DFT results

With r2SCAN+D4, we obtain for the lanthanum tritelluride(0 1 0) surface (Cmcm) a work function φ of 5.2 eV. As measured, LaTe3 (Cmcm) has a work function of 4.7 eV (film, 20 nm, (010) face, Kelvin probe force microscopy immediately after exfoliation).